[MACE-MPA-0 (machine-learned potential)] Mn3Co6Ga2Ge (space group P-3m1): ΔHf = -0.26 eV/atom
[PET-MAD-S 1.6+D3(BJ) (machine-learned potential)] MoSTe (space group R3m) (remark: without LO-TO splitting): highest-frequency Γ mode without LO–TO splitting = 390 cm-1
[PBE+D3(BJ)] HfSiO4 (space group F-43m): cell volume per atom = 23.3 Å³/atom; vs measured: HfSiO4 (I41/amd): volume 10.73 Å³/atom (diffraction)
[optB88-vdW] wurtzite GaN: stiffness matrix element C33 = 354.5 GPa, stiffness matrix element C44 = 86.95 GPa, polycrystalline Poisson's ratio ν (Hill average) = 0.251, empirical-model Hv = 15.31 GPa, longitudinal sound velocity vl (polycrystalline) = 7.226 km/s, polycrystalline shear wave velocity = 4.165 km/s; vs measured: C33 398 GPa (single crystal, 300 K), C44 105 GPa (single crystal, 300 K), Poisson's ratio 0.23 (wurtzite), microindentation hardness 10.2 GPa (wurtzite), longitudinal speed of sound 7.8 km/s (from the single-crystal elastic constants), transverse speed of sound 4.44 km/s (from the single-crystal elastic constants)
[rVV10] PbHgS2 (space group P3m1): calculated minimum direct band gap = 0.735 eV
[GGA-PBE] Y4Pd4AlBi (space group P4/m): ΔHf = -0.85 eV/atom
[GGA-PBE] FeTaP2 (space group Pnma): magnetization M = 0.01 μ_B/atom
[GGA-PBE] LaYSc2O6 (space group P-3m1): calculated minimum direct band gap = 3.327 eV
[GGA-PBEsol] CuZr (space group Cmcm): cell volume per atom = 16.9 Å³/atom
[r²SCAN] IrSb3 (space group Im-3), -1.6% uniaxial strain along [111]: lowest zone-centre optic mode frequency (negative when imaginary) = 85.30 cm-1
[PBE+U] VSSe, nanosheet, biaxially strained in plane by +0.5%: highest spin magnetic moment among all atomic sites = 1.319 μB, strain energy per atom = 0.478 meV/atom, average in-plane stress (tensile positive) = 0.489 N/m
[GGA-PBEsol] ZrSiC2 (space group R3m), +0.8% uniaxial strain along [0001] (remark: without LO-TO splitting): highest-frequency Γ mode without LO–TO splitting = 753 cm-1